We ran MACE-MPA-0 (machine-learned potential) on InAl3AsPSb2 [I212121] and found that its heat of formation is -0.25 eV per atom.

We ran PBEsol on Cu4Ag3Sn3 [P3m1] (on the lattice of Cu4In3Sn3) (remark: doubtful) and found that its near-Fermi-level density of states (DOS, window half-width ≈ 0.2 eV) is 0.376 states/eV per atom.

We ran MACE-MPA-0 (machine-learned potential) on IrNi3Ge2Si2 [Pm] and found that its heat of formation is -0.43 eV per atom.

When LiZrIrSi [F-43m] is calculated with r²SCAN, the heat of formation is -0.91 eV per atom.

When TaV4W5 [P4/mmm] is calculated with PET-MAD-S 1.6 (machine-learned potential) (remark: without LO-TO splitting), the top zone-centre optical mode is 302 1/cm.

We ran PBEsol+U on UNi4In [F-43m] and found that its volume is 13.8 Å³/atom.

We ran r²SCAN on hcp Ni [P63/mmc] and found that its near-Fermi-level density of states (DOS, window half-width ≈ 0.2 eV) is 1.513 states/eV per atom, its average Fermi velocity is 2.743 10⁵ m/s, its spin polarisation near the Fermi level is -80.66 % and its largest on-site spin moment is 0.721 Bohr magnetons. Experiment gives Ni (Fm-3m) an ordered moment of 0.6 μB (for Ni, reduced to saturation at 0 K).

We ran optPBE-vdW on MnAu2Ag6 [P-1] (remark: doubtful: it includes the strain energy of another functional's geometry) and found that its heat of formation is 0.03 eV per atom.